DFT results

The (110) surface plane of cubic Laves phase Ir2Y was studied in DFT (r2SCAN), where its surface energy γ equals 2.20 J m-2.
Bi2GeS4 (space group R-3m) was studied in HSE06 with spin-orbit coupling, where its computed band gap equals 0.74 eV.
Within DFT (r2SCAN), TaMnB3 (space group Cmcm) is found to have a bulk modulus K of 266 GPa.
K2S3 (space group Cmc21) was studied in hybrid DFT (HSE06), where its computed smallest valence-to-conduction band separation at the same k-point equals 2.42 eV.
TiGa3 (space group Pm-3m) was studied in DFT (r2SCAN), where its V/N equals 15.4 A^3/atom. In the lab, TiGa3 (I4/mmm) shows a volume of 15.75 Å³/atom (diffraction).
Cu2K2Te5 (space group Cmcm) was studied in r²SCAN+rVV10, where its D_calc equals 5.37 g/cm³, its decomposition energy (negative if stable) equals 7 meV per atom, its E_coh equals 3.02 eV per atom and its total density of states (TDOS) at EF equals 0.07 per eV per atom.
The (131) surface plane of GaS2Sc4 (space group Cmcm) was studied in DFT (r2SCAN), where its surface energy γ equals 1.13 J m-2.
Bi on As's site in As4S5 (space group P21/m) was studied in r²SCAN+rVV10, against HSE06's band edges, where its donor level below the CBM equals 2.37 eV and its energy separation between the deepest defect level and the nearest band edge equals 0.16 eV.
Within DFT (r2SCAN), Hf3ScZr2 (space group P-62m) is found to have a magnetic moment per atom of 0.00 μB/atom.
Within r²SCANh, AgO48Pb15Zr16 (space group R3) is found to have a magnetic moment per atom of 0.00 μB/atom.
Within DFT (r2SCAN), the (100) surface plane of EuPd4Pr (space group F-43m) is found to have a surface energy γ of 1.15 J m-2.
Within r²SCAN+rVV10, the (113) surface plane of ordered Mg0.5Cd0.5Se (space group P-4m2) is found to have a surface energy γ of 0.68 J m-2.
The (001) surface plane of Br2Cl2MgNa2 (space group Pbam) was studied in r²SCAN+rVV10, where its surface energy γ equals 0.31 J m-2.
Within r²SCAN+rVV10, cadmium cobaltite (space group Fd-3m) is found to have a modulus of rigidity (G) of 58 GPa and a Young's modulus of elasticity of 159 GPa.
The (321) surface plane of GaNb6Ta (space group Pm-3) was studied in DFT (r2SCAN), where its work function φ equals 3.66 eV.
Cu4Hf3Si4 (space group Immm) was studied in DFT (r2SCAN), where its D_calc equals 9.38 g/cm³, its decomposition energy (negative if stable) equals 2 meV per atom, its E_coh equals 5.38 eV per atom and its total density of states (TDOS) at EF equals 0.40 per eV per atom.
Within DFT (r2SCAN), HoPt8 (space group I4/mmm) is found to have a D_calc of 19.86 g/cm³, a decomposition energy (negative if stable) of 22 meV per atom and a total density of states (TDOS) at EF of 1.07 per eV per atom.
Within the study of doping limits (r²SCAN, against HSE06's band edges), ordered Mg0.5Hg0.25Zn0.25S (space group I-4) is found to have a p-type pinning energy relative to the VBM of 0.38 eV and an E_CBM − E_pin for n-type doping of 0.23 eV.
The (0001) surface plane of AlB6Nb2 (space group P6/mmm) was studied in DFT (r2SCAN), where its surface energy γ equals 1.34 J m-2.
A neutral vacancy on the oxygen sublattice in Li3O4U (space group I4/mmm) was studied in r²SCAN+U, where its vacancy-induced change in total magnetic moment equals 2 Bohr magnetons.
Within r²SCAN+rVV10, the (10-10) surface plane of Mn5Si3-type Si3Y5 is found to have a surface energy γ of 1.54 J m-2.
Within derived from r²SCAN, and from the RPA on the lowest face (on RPBE's orbitals, with r²SCAN's relaxation), HfMg2O4 (space group C2/m) is found to have a Griffith fracture toughness KIc from the RPA surface energy of 0.525 MPa √m.
Within DFT-PBEsol, AsCa8Ge7O24 (space group P-1) is found to have a modulus of rigidity (G) of 102 GPa and a Young's modulus of elasticity of 258 GPa.
scheelite-type CaF4Zn was studied in DFT (r2SCAN), where its D_calc equals 3.97 g/cm³, its decomposition energy (negative if stable) equals 13 meV per atom and its E_coh equals 4.58 eV per atom.